DFT results

HfPd6Sn in P4/mmm; DFT-PBEsol; DOS within ~0.2 eV of EF 0.182 states/eV per atom
AlB2-type TaB2 in P6/mmm; BLYP; volume 9.5 Å³/atom [measured: volume = 8.98 Å³/atom (diffraction)]
wurtzite InSb in P6_3mc, +2.4% [0001] uniaxial strain, lateral dimensions fixed; DFT-PBEsol; strain energy 5.128 meV per atom; uniaxial stress σ (positive in tension) 1.948 GPa
CaNiSnGe2 in I4mm; PBEsol+SOC; calculated energy band gap 0.00 eV
Ge3S4Te2 in P3m1; r²SCAN+D3(BJ); density ρ 4.998 g/cm3; average nearest-neighbor distance ⟨dNN⟩ 2.533 Å; unit-cell edge length a 3.455 Å; length of lattice vector c 19.33 Å; mean first-shell distance at the Ge site 2.408 Å
tetragonal BaTiO3; DFT-PBEsol; unit-cell edge length a 3.957 Å; length of lattice vector c 4.051 Å; density ρ 6.103 g/cm3; average nearest-neighbor distance ⟨dNN⟩ 2.084 Å [measured: a = 3.992, c = 4.038 Å (tetragonal perovskite, 300 K, high-resolution XRD), density = 6000 kg/m³ (tetragonal)]
ordered GaP0.2As0.8 in Imm2, +3% biaxial (001) strain at constant perpendicular cell length; DFT-PBEsol; calculated energy band gap 0.15 eV [measured: GaP0.2As0.8 (alloy, F-43m): band gap = 1.67 eV (polycrystal, 1e+17 carriers per cm³, 300 K, direct, electroreflectance)]
CdHfPd2 in Fm-3m; DFT-PBEsol; single-crystal elastic constant C44 74.65 GPa; Poisson's ratio νH in the Hill approximation 0.386; vL (polycrystal) 4.175 km/s; polycrystalline transverse sound velocity 1.801 km/s; θD from elastic constants 235.9 K